Simulation summary

According to DFT (PBE), cesium hexachloroiridate(IV) (Fm-3m, cubic) has a net spin moment of 0.11 μ_B/atom. According to DFT (PBE), FeCoO2 (iron cobalt oxide) (P-3m1, trigonal) (remark: doubtful: it includes the strain energy of another functional's geometry) has a configurational energy (P3m1 ordering taken as zero) of 6.324 meV atom⁻¹. At the DFT (PBE) level, beta-silicon nitride shows a compression modulus of 234 GPa. Experiment gives it a bulk modulus of 270 GPa (equation of state). At the GW (G₀W₀@PBE) level, Mg2PI (P3m1, trigonal) shows a calculated minimum vertical band gap of 3.081 eV. According to SevenNet-l3i5 (machine-learned potential), Ti3VO8 (C2/m) has a softest optical mode frequency at q = 0 (negative if unstable) of -98.38 cm-1. According to vdW-DF, tetragonal tungsten trioxide (P4/ncc, tetragonal) (-1.5% biaxial strain in the (100) plane) has a calculated band gap of 0.93 eV. As measured, unstrained WO3 (P21/c) has a band gap of 2.7 eV. According to MACE-MPA-0 (machine-learned potential), cubic Ca3NAs has a compression modulus of 64 GPa. According to DFT-LDA, SnTi5N8 (tin titanium nitride) (R-3m, rhombohedral) (remark: doubtful: it includes the strain energy of another functional's geometry) has a formation energy per atom of -1.29 eV/atom. At the DFT (PBEsol) level, wurtzite ZnS (P63mc) shows a mean atomic volume of 19.2 Å3/atom. In experiments on ZnS (P63mc), the volume is 19.81 Å³/atom (diffraction). According to r2SCAN+D3(BJ), molybdenum sulfide selenide (P-3m1, trigonal) (+1.6% biaxial strain in the (0001) plane) has an a-axis length of 3.285 Å, a lattice parameter c of 25.18 Å, a mass per unit volume of 5.843 g/cc, an average nearest-neighbor distance of 2.476 Å, a distance from sulfur to the closest atom in its first coordination shell of 2.429 Å and a distance from S to its farthest first-shell neighbor of 2.430 Å. According to PBE+D3(BJ), GaVTe4 (P2/m) has an a-axis length of 6.341 Å, a cell parameter along the b axis of 3.351 Å, a lattice parameter c of 7.270 Å, a mass per unit volume of 6.826 g/cc, an average nearest-neighbor distance of 2.716 Å and a β angle of the conventional unit cell of 96.41 degrees. At the DFT (PBEsol) level, ZrTaCN (P4/mmm, tetragonal) shows a mass per unit volume of 10.81 g/cc, an average nearest-neighbor distance of 2.235 Å, an a-axis length of 3.201 Å, a lattice parameter c of 4.470 Å and a mean bond length between the Ta site and its 6 nearest neighbours of 2.254 Å. At the DFT (PBEsol) level, intermetallic CoCu (Cmmm, orthorhombic) (at 5 GPa) shows a mean atomic volume of 10.7 Å3/atom. At the PBEsol+SOC level, cerium (P6_3/mmc, hexagonal) shows a DOS within ~0.2 eV of E_F of 2.871 states/eV per atom and an average electron speed at the Fermi level of 2.425 10⁵ m/s. According to HSE06 hybrid DFT, ordered K0.4Na0.6F (I4/mmm, tetragonal) has a calculated band gap of 8.02 eV. At the DFT (PBEsol) level, Ag3Sb (Pmm2) (+1.6% uniaxial strain along [100]) shows a mean atomic volume of 18.9 Å3/atom. Experiment gives unstrained Ag3Sb (Pmm2) a volume of 18.93 Å³/atom (diffraction). According to PBE0@PBE, paraelectric lithium niobate has a calculated band gap of 5.21 eV. When LiNbO3 (R3c) is measured, the band gap is 3.76 eV (powder, diffuse reflectance). At the r2SCAN+D3(BJ)-ATM level, rutile GeO2 (P42/mnm) shows a softest optical mode frequency at q = 0 (negative if unstable) of 165.1 cm-1, an average ε_∞ of 3.991 and a polarization-averaged long-wavelength refractive index of 1.998. Experimentally, GeO2 (P42/mnm) has an electronic permittivity of 4.1 (in the basal plane) and a refractive index of 2.05 (tetragonal, rutile). According to SCAN, a sheet of MnBi2Se4 (manganese bismuth selenide) has an IP of 5.39 eV. According to WC, TiTaNbC3 (titanium tantalum niobium carbide) (P-3m1, trigonal) (P-3m1 order with 33% unlike pairs) (remark: doubtful: it includes the strain energy of another functional's geometry) has a configurational energy (P3m1 ordering taken as zero) of -0.052 meV atom⁻¹. According to DFT (PBE), In2Ga5P7 (indium gallium phosphide) (R3m, rhombohedral) (-1.5% biaxial strain in the (0001) plane) has an electron effective mass of 0.09 m_e. At the r2SCAN meta-GGA level, intermetallic MnFe2 (Fmmm, orthorhombic) (-3% biaxial strain in the (001) plane) shows a DOS within ~0.2 eV of E_F of 0.854 states/eV per atom, an average electron speed at the Fermi level of 3.508 10⁵ m/s, a spin polarization near E_F of 49.59 % and a largest atomic spin magnetic moment of 2.364 μB. According to rVV10, PdSeS (Pca2_1, orthorhombic) (remark: doubtful) has a G_H of 21.44 GPa, a Hill-averaged Young's modulus of 55.65 GPa, an isotropic Poisson ratio (VRH) of 0.298, a polycrystalline longitudinal sound velocity of 3.633 km s⁻¹, a transverse acoustic velocity v_T in polycrystalline form of 1.948 km s⁻¹ and a Θ_D (elastic) of 233.6 K. According to DFT (PBE), a sheet of TaNbMo2Se8 (tantalum niobium molybdenum selenide) (-0.75% uniaxial strain in its plane, at right angles to a shortest lattice vector) has a transverse in-plane strain ε_trans of 0.174 %. According to PBE+D3(BJ), ZrPt3Se8 (zirconium platinum selenide) (C2/m, monoclinic) (+3% uniaxial strain along [001]) has a mean atomic volume of 21.4 Å3/atom. At the SevenNet-l3i5+D3(BJ) (machine-learned potential) level, Sn3GeSi2N8 (Pm, monoclinic) (+1.5% biaxial strain in the (100) plane) shows a mean atomic volume of 14.0 Å3/atom. According to r2SCAN meta-GGA, ordered Cd0.5Zn0.5O (Cmmm, orthorhombic) has a mass per unit volume of 5.930 g/cc, an average nearest-neighbor distance of 2.024 Å, an a-axis length of 7.907 Å, a cell parameter along the b axis of 8.748 Å, a lattice parameter c of 3.397 Å and a mean bond length between the Cd site and its 4 nearest neighbours of 2.202 Å. At the DFT (PBE) level, B1 lanthanum arsenide (+4.5% biaxial strain in the (001) plane) shows a softest optical mode frequency at q = 0 (negative if unstable) of 70.91 cm-1. At the PET-MAD-S 1.6 (machine-learned potential) level, CsAuAgCl3 (Ama2) shows a formation energy per atom of -1.03 eV/atom. At the MACE-MPA-0 (machine-learned potential) level, La4Y2O9 (lanthanum yttrium oxide) (R3, rhombohedral) (+0.5% biaxial strain in the (0001) plane) shows a mean atomic volume of 15.8 Å3/atom. According to DFT (PBE), wurtzite magnesium telluride has an elastic modulus C33 of 59.63 GPa, an elastic modulus C44 of 11.74 GPa, an isotropic Poisson ratio (VRH) of 0.355, a polycrystalline longitudinal sound velocity of 3.799 km s⁻¹, a transverse acoustic velocity v_T in polycrystalline form of 1.802 km s⁻¹ and a Θ_D (elastic) of 185.2 K. At the PBE+D3(BJ) level, Ge2S3Te (P3m1) shows a mean atomic volume of 21.1 Å3/atom.